* CaScAu2 (Fm-3m): r²SCAN room-temperature resistivity 17 micro-ohm cm
* Zr5ReOs4 (R-3m): r²SCAN room-temperature resistivity 3 micro-ohm cm
* hafnium digermanide (Fddd): r²SCAN room-temperature resistivity 14 micro-ohm cm; vs experimental value: HfGe2 (Cmcm): resistivity 170 μΩ cm (polycrystal, 293 K, four-probe)
* WC-type niobium mononitride: PBEsol room-temperature resistivity 30 micro-ohm cm; vs experimental value: NbN (phase not stated): resistivity 60 μΩ cm (293 K)
* Hf3BeB5 (P-62m): r²SCAN room-temperature resistivity 8 micro-ohm cm
* Cu2ZnAl (P4/mmm): r²SCAN room-temperature resistivity 5 micro-ohm cm
* CeMg2Si2-type BaPd2As2: r²SCAN room-temperature resistivity 28 micro-ohm cm
* Ti3B2C2 (R-3m): PBEsol room-temperature resistivity 8 micro-ohm cm
* Sc3SiSe2 (Immm): r²SCAN room-temperature resistivity 19 micro-ohm cm
* LiCuSb (P4/nmm): r²SCAN room-temperature resistivity 14 micro-ohm cm
* hafnium silicon telluride (P4/nmm): r²SCAN room-temperature resistivity 16 micro-ohm cm
* ScMgCuAu (F-43m): r²SCAN room-temperature resistivity 15 micro-ohm cm
* La2Ni2I (C2): r²SCAN room-temperature resistivity 167 micro-ohm cm
* Sc2HfTaOs4 (P4/mmm): r²SCAN room-temperature resistivity 4 micro-ohm cm
* Ti5Al2C3 (R-3m): r²SCAN room-temperature resistivity 16 micro-ohm cm
* Ni2Be2P (P3m1): r²SCAN room-temperature resistivity 9 micro-ohm cm
* ScZrN2 (P4/mmm): r²SCAN room-temperature resistivity 11 micro-ohm cm
* Cu6AlSi (Pmm2): PBEsol room-temperature resistivity 6 micro-ohm cm
* Sc8N7 (Fm-3m): r²SCAN room-temperature resistivity 21 micro-ohm cm
* Sc8ZrN6 (R-3): r²SCAN room-temperature resistivity 24 micro-ohm cm
* HfNb5Mo6 (P4/mmm): r²SCAN room-temperature resistivity 19 micro-ohm cm
* Sc3ZrH4S2 (P3m1): r²SCAN room-temperature resistivity 33 micro-ohm cm
* TbNiSi2 (Cmcm): r²SCAN room-temperature resistivity 19 micro-ohm cm
* CrB-type YGe (Cmcm): r²SCAN room-temperature resistivity 28 micro-ohm cm; vs experimental value: resistivity 79 μΩ cm (298 K)